Simulation summary

## simple cubic Ge
r²SCAN results
atomic volume: 19.3 A^3/atom
experiment: Ge (Fd-3m): volume = 22.64 Å³/atom (298 K, diffraction)

## Hf2ZrTiO8 (P-42m), +1.5% biaxial strain in the (001) plane
GGA-PBEsol results
average in-plane stress (tensile positive): 6.319 GPa